Compound, Symmetry, Theory, Volume [Å³/atom], experimental value
Sc4O3SeS2, #5, SevenNet-l3i5 (machine-learned potential), 16.5, -
Hg5SSe2Te2, #160, GGA-PBEsol, 30.3, -
FeB (iron monoboride), #62, MACE-MPA-0 (machine-learned potential), 7.8, "volume = 8.23 Å³/atom (300 K, diffraction)"
BN (boron nitride), #187, LDA, 8.6, BN (F-43m): volume = 5.91 Å³/atom (diffraction)
tetragonal barium tetrafluorostannate, -, PBE+D3(BJ), 17.5, -
YAl2InN4, #47, GGA-PBEsol, 11.3, -
C (carbon), #227, RPBE, 5.8, "volume = 5.67 Å³/atom (323 K, diffraction)"
Hg2PBr, #160, LDA, 28.2, -